cubic Ag3PO4 / optB88-vdW / average volume per atom 14 Å³/atom; vs lab value: volume = 13.68 Å³/atom (diffraction)
CsCl-type YIr / PET-OMat (a learned potential that was trained on PBE), at its own relaxed structure and not DFT's / average volume per atom 20 Å³/atom; vs lab value: volume = 19.65 Å³/atom (diffraction)
cubic Li2S / PBE / average volume per atom 15 Å³/atom; vs lab value: volume = 15.62 Å³/atom (diffraction)
In (space group I4/mmm, #139) / PBE+D3 / average volume per atom 26 Å³/atom; vs lab value: volume = 25.49 Å³/atom (diffraction)
α-CoI2 (space group P-3m1, #164) / RPBE (remark: it relaxed far from the starting structure) / average volume per atom 42 Å³/atom
rock-salt LiCl (space group Fm-3m, #225) / LDA / average volume per atom 15 Å³/atom; vs lab value: volume = 17.00 Å³/atom (diffraction)
Sr2ZnSn2OS6 (space group P-42_1m, #113) / r2SCAN / average volume per atom 25 Å³/atom
NaInSe2 (space group R-3m, #166) / LDA / average volume per atom 23 Å³/atom; vs lab value: volume = 23.79 Å³/atom (diffraction)
Fe3C-type Pd3Si / r2SCAN+rVV10 / average volume per atom 14 Å³/atom
hcp Tm / PBE+D3 / average volume per atom 29 Å³/atom; vs lab value: volume = 30.27 Å³/atom (diffraction)
beta-Ti3Au / HSE06+D3 / average volume per atom 16 Å³/atom; vs lab value: volume = 16.54 Å³/atom (diffraction)
rock-salt CsF / vdW-DF-cx / average volume per atom 27 Å³/atom; vs lab value: volume = 27.11 Å³/atom (diffraction)